crystal & symmetry & functional & volume [Å³/atom] & experiment \\
\hline
Nb$_8$Pt & #139 & DFT (PBEsol) & 17.2 & - \\
Zr$_4$NiCu & #124 & EAM (force field) & 17.9 & - \\
Co2Ni5Pt3Cu6 & P1 & EAM (force field) & 11.6 & - \\
BaSrCoVO$_6$ & #216 & SG4 & 11.1 & - \\
MoCr8 & I4/mmm & PET-OMat-S (machine-learned potential) & 12.1 & - \\
Ag$_4$Cu & #123 & EAM (force field) & 16.0 & - \\
La4PdZn & P4/mcc & PET-OMAD-S (machine-learned potential) & 28.7 & - \\
RbAg$_3$Se$_2$ & #12 & DFT (PBEsol) & 23.9 & volume 24.75 Å³/atom (diffraction) \\
Ti$_2$Pd$_5$ & #15 & r2SCAN meta-GGA & 15.1 & - \\
HfCu3 & Pmmn & DFT (PBEsol) & 13.7 & - \\
YV$_2$Al$_4$ & #139 & PET-OMat-S (machine-learned potential) & 16.9 & - \\
RhTeBr & C2/m & r2SCAN+D3(BJ)-ATM & 25.4 & - \\